1. tetragonal Ti2Co5NiAl4 (I4/mmm, tetragonal), +0.5% uniaxial strain along [001]: PBEsol volume per atom 11.9 Å^3/atom
2. 1T-silicon ditelluride, +1.2% uniaxial strain along [1-100]: r2SCAN+D3(BJ) volume per atom 27.9 Å^3/atom
3. monoclinic CaHgAs (C2/m, monoclinic): LDA volume per atom 24.1 Å^3/atom
4. trigonal ordered Sn0.8Ge0.2S0.8Se1.2 (P3m1, trigonal), +2.4% uniaxial strain along [0001]: r2SCAN+D3(BJ) volume per atom 24.7 Å^3/atom
5. Ta3N5 (Cmcm), +3% uniaxial strain along [100]: PBEsol volume per atom 12.8 Å^3/atom [lab value: unstrained Ta3N5 (Cmcm): volume = 12.82 Å³/atom (diffraction)]
6. triclinic C3H3N7S3 (P-1, triclinic), at 1.5 GPa: HSE06+D3 volume per atom 12.8 Å^3/atom
7. Ba5Se4Te (I4/m): PBEsol volume per atom 36.8 Å^3/atom
8. B11 TiAg (P4/nmm, tetragonal): PBEsol volume per atom 16.6 Å^3/atom [lab value: TiAg (P4/mmm): volume = 17.17 Å³/atom (diffraction)]
9. orthorhombic SRO (Imma, orthorhombic), -1% biaxial strain in the (010) plane: PET-OMat-S (machine-learned potential) volume per atom 12.3 Å^3/atom [lab value: unstrained SrRuO3 (Pnma): volume = 12.08 Å³/atom (diffraction)]
10. orthorhombic TaCoPtAl5 (Pmm2, orthorhombic): HSE06 volume per atom 14.4 Å^3/atom
11. orthorhombic Sc4Bi3S (Cmmm, orthorhombic): PBEsol volume per atom 23.8 Å^3/atom
12. LiPt4PdSb (P4/mmm): PBEsol volume per atom 16.1 Å^3/atom
13. orthorhombic Cu2ZnGeSTe3 (Amm2, orthorhombic): PBEsol volume per atom 24.4 Å^3/atom
14. triclinic C18H14O2Se2 (P-1, triclinic): HSE06+D3 volume per atom 11.0 Å^3/atom
15. trigonal CaInVF6 (P312, trigonal), -1% uniaxial strain along [0001]: PET-OMat-S (machine-learned potential) volume per atom 18.5 Å^3/atom
16. triclinic C4H5N3O2 (P1, triclinic): r2SCAN+D3(BJ) volume per atom 9.3 Å^3/atom [lab value: volume = 9.69 Å³/atom (105 K, diffraction)]
17. orthorhombic ZrMoWN3 (Imm2, orthorhombic): PET-OMat-S (machine-learned potential) volume per atom 11.5 Å^3/atom
18. rhombohedral CoCuSn6 (R-3, rhombohedral): optPBE-vdW volume per atom 24.3 Å^3/atom
19. hexagonal CrIr3 (P63/mmc, hexagonal), +2.25% uniaxial strain along [0001]: PBEsol volume per atom 13.5 Å^3/atom
20. orthorhombic Ba2ZnS3 (Pnma, orthorhombic): r2SCAN volume per atom 26.9 Å^3/atom [lab value: volume = 26.74 Å³/atom (diffraction)]
21. orthorhombic Cr3Au5 (Cmmm, orthorhombic): PET-OMat-S (machine-learned potential) (remark: not the ground state) volume per atom 17.2 Å^3/atom
22. 21R-silicon carbide, -1% uniaxial strain along [1-100]: PBEsol volume per atom 10.3 Å^3/atom [lab value: unstrained SiC (P3m1): volume = 10.34 Å³/atom (diffraction)]
23. SrPbHfNbO6 (P4/nmm): MACE-MPA-0 (machine-learned potential) volume per atom 14.0 Å^3/atom
24. trigonal In3GaN3Sb (P3m1, trigonal), +1% uniaxial strain along [0001]: rev-vdW-DF2 volume per atom 18.7 Å^3/atom
25. tetragonal Bi2GeTe4 (I-4m2, tetragonal): r2SCAN volume per atom 33.6 Å^3/atom [lab value: Bi2GeTe4 (R-3m): volume = 29.61 Å³/atom (diffraction)]
26. AuPd2AgSn2 (P3m1): AM05 volume per atom 17.5 Å^3/atom
27. Co2Pd6Ni (Fmmm): PBEsol volume per atom 13.3 Å^3/atom
28. tetragonal Ti8AgPdZn2 (I4/mmm, tetragonal): r2SCAN+rVV10 volume per atom 16.1 Å^3/atom
29. wurtzite magnesium telluride, -3% uniaxial strain along [11-20]: HSE06 volume per atom 33.3 Å^3/atom [lab value: unstrained MgTe (P63mc): volume = 32.42 Å³/atom (diffraction)]
30. AgPb2GaS4 (Pmn21): PBEsol volume per atom 26.4 Å^3/atom
31. hexagonal Mg3PN3 (P63/mmc, hexagonal): r2SCAN volume per atom 12.9 Å^3/atom
32. Ag2Al2S3Te (C2), +0.8% uniaxial strain along [001]: MS-PBEl volume per atom 23.7 Å^3/atom